Computed values

Calculations on matlockite PbFCl (at 4 GPa) with PBEsol yield a calculated smallest direct gap of 3.404 eV. In experiments on PbFCl (P4/nmm) at ambient pressure, the band gap is 5.2 eV (single crystal, reflection spectroscopy).

Calculations on Cs2Mg3N2Se (P6/mmm) with HSE06@PBE yield a calculated smallest direct gap of 0.902 eV.

Calculations on Li7TaO6 (R3) (under uniaxial strain of +0.75% in the [1-100] direction) with HSE06@PBE yield a calculated smallest direct gap of 6.609 eV.

With r2SCAN, we obtain for Cs2PdI6 (I4/mmm) (+0.5% biaxial strain in the (001) plane) a calculated smallest direct gap of 0.746 eV.

Calculations on MoSTe (P-3m1) (under biaxial strain of -3% in the (0001) plane) with PBE+D3(BJ) (remark: doubtful: the gap is so narrow that the bands may be crossed or inverted) yield a calculated smallest direct gap of 1.210 eV.

With HSEsol, we obtain for In2GaP2As (Imm2) a calculated smallest direct gap of 1.312 eV.

With LAK, we obtain for ScInO3 (R3c) a calculated smallest direct gap of 3.483 eV.

Calculations on ordered Sn0.2Si0.8C (P3m1) (under biaxial strain of +1% in the (11-20) plane) with B3LYP yield a calculated smallest direct gap of 3.774 eV.

Calculations on ordered ZnS0.8Te0.2 (R3m) with PBE+D3(BJ) yield a calculated smallest direct gap of 0.220 eV.

Calculations on ordered Ge0.5Si0.5O2 (P21/c) (under uniaxial strain of +2% in the [001] direction) with GW (G0W0@PBE) yield a calculated smallest direct gap of 4.909 eV.

Calculations on Sn2SSe3 (P3m1) (at 1.5 GPa) with HSE06 yield a calculated smallest direct gap of 1.561 eV.

With GLLB-SC, we obtain for CdZn2O3 (Cm) (under uniaxial strain of +0.75% in the [100] direction) a calculated smallest direct gap of 1.549 eV.